1. indium aluminum sulfide (In3AlS6) (space group Cm), at 2 GPa: r²SCAN calculated lowest direct bandgap 1.333 eV
2. Cu2ZnSnS3Se (space group P1), +1% uniaxial strain along [010]: GW (G0W0 from HSE06) calculated lowest direct bandgap 1.000 eV
3. GeSn3Te3Se (space group Amm2): r²SCAN (remark: doubtful: the gap is so narrow that the bands may be crossed or inverted) calculated lowest direct bandgap 0.119 eV
4. AgC2N3 (space group Pnma), -1% biaxial strain in the (001) plane: HSE06 calculated lowest direct bandgap 5.085 eV
5. strontium gallium oxide (Sr2Ga2O5) (space group C2/m): HSE06 calculated lowest direct bandgap 4.326 eV
6. scandium indium oxide (Sc3InO6) (space group P-3m1): HSE06 calculated lowest direct bandgap 4.338 eV
7. magnesium mercury telluride (MgHg6Te7) (space group R3m), +0.8% uniaxial strain along [0001]: HSE06 calculated lowest direct bandgap 0.162 eV
8. SrCaAuSb (space group F-43m), on the lattice of SrCaAuBi: HISS+SOC calculated lowest direct bandgap 0.547 eV
9. Pb3Sn3S4Se2 (space group P3m1): HSE06 calculated lowest direct bandgap 0.434 eV
10. magnesium indium aluminum oxide (MgInAlO4) (space group R3m), +3% uniaxial strain along [0001], other dimensions held: PBEsol0 calculated lowest direct bandgap 4.918 eV
11. Ca4PI5 (space group C2/m): DD-RSH-CAM calculated lowest direct bandgap 3.720 eV
12. AgGaSe2 (space group R-3m), on the lattice of AgAlSe2: HSE03 calculated lowest direct bandgap 1.055 eV; vs experimental value: unstrained AgGaSe2 (I-42d): band gap = 1.8 eV (powder, optical band gap)
13. Na3HF2 (space group Immm), +0.8% uniaxial strain along [001]: GW (G0W0 from r²SCAN) calculated lowest direct bandgap 9.271 eV
14. HfGeO4 (space group I41/a): r²SCAN calculated lowest direct bandgap 5.137 eV
15. cesium beryllium phosphide (CsBe4P3) (space group P4/mmm), +1% uniaxial strain along [100]: DD-r²SCANH calculated lowest direct bandgap 1.740 eV
16. KLa2NbO6 (space group C2/m), -1% biaxial strain in the (001) plane: HSEsol calculated lowest direct bandgap 5.222 eV, strain-induced change in total energy 2.119 meV atom⁻¹, average in-plane stress (tensile positive) -2.242 GPa
17. magnesium zinc oxide (Mg5ZnO6) (space group R32), +1% biaxial strain in the (0001) plane: r²SCAN calculated lowest direct bandgap 3.328 eV
18. Ga2AlPAs2 (space group P3m1), at 2 GPa: ωB97X calculated lowest direct bandgap 6.590 eV
19. K2GeF2Cl4 (space group I4/mmm): HSE06 calculated lowest direct bandgap 4.562 eV
20. zircon lutetium vanadate, +2.4% biaxial strain in the (001) plane: HSE06 calculated lowest direct bandgap 4.636 eV, strain-induced change in total energy 10.91 meV atom⁻¹, average in-plane stress (tensile positive) 5.350 GPa; vs experimental value: unstrained LuVO4 (I41/amd): band gap = 3.79 eV (normal-incidence reflectance maximum)
21. Heusler ZrRu2Sn, +0.5% biaxial strain in the (001) plane: HISS (remark: doubtful) calculated lowest direct bandgap 0.844 eV
22. Ba2SrPbPt2O6 (space group Cm): HSE06 calculated lowest direct bandgap 2.174 eV
23. zinc monoxide (ZnO) (space group P3m1): AM05 calculated lowest direct bandgap 0.767 eV; vs experimental value: ZnO (wurtzite, P63mc): band gap = 3.2 eV
24. InGa2BP4 (space group R3m): HSE06 calculated lowest direct bandgap 0.858 eV